Calculated properties

Calculations on romarchite (SnO) with HSE06 yield a computed band-gap energy of 0.3 eV. Measurements on SnO (P4/nmm) find a band gap of 0.7 eV.